First-principles data

Crystal & Space group & Theory & Incompressibility [GPa] & measured \\
\hline
NbAs & I41md & PET-OMAD-S (machine-learned potential) & 155 & bulk modulus 180 GPa (tetragonal, high-pressure XRD) \\
Nb$_4$WSi & P4/mcc, no. 124 & MACE-MPA-0 (machine-learned potential) & 173 & - \\
PbZnSSe & P4/mmm & MACE-MPA-0 (machine-learned potential) & 57 & - \\
hcp Al & P6$_3$/mmc, no. 194 & r2SCAN meta-GGA & 89 & Al (Fm-3m): bulk modulus 70 GPa (approximate) \\
InAlO$_3$ & R3m, no. 160 & SevenNet-0 (machine-learned potential) & 179 & - \\
MgGeN$_2$ & R3m, no. 160 & GGA-PBE & 129 & - \\
Mg$_2$SnSiO$_6$ & R3, no. 146 & GGA-PBE & 157 & - \\
RuMoGeSi$_3$ & P4mm, no. 99 & PET-OMat-S (machine-learned potential) & 171 & - \\
Hg$_5$S$_4$Se & Cm, no. 8 & Stillinger-Weber (force field) & 65 & - \\
Al$_2$NP & Pmc2$_1$, no. 26 & GGA-PBE & 122 & - \\
Zn$_6$SSe$_2$Te$_3$ & P3m1, no. 156 & PET-OMat-S (machine-learned potential) & 49 & - \\
marcasite-type OsAs$_2$ & - & RPBE & 149 & - \\
MgZnO$_2$ & Pmn2$_1$, no. 31 & WC & 110 & - \\
InSbSe$_2$Te & R3m, no. 160 & PBE+D3(BJ) & 38 & - \\
CuCd$_2$Zn$_3$O$_6$ & P3m1, no. 156 & PET-OMat-S (machine-learned potential) & 110 & - \\
Al$_3$PAs$_2$ & I$\bar{4}$m2, no. 119 & RPBE & 69 & - \\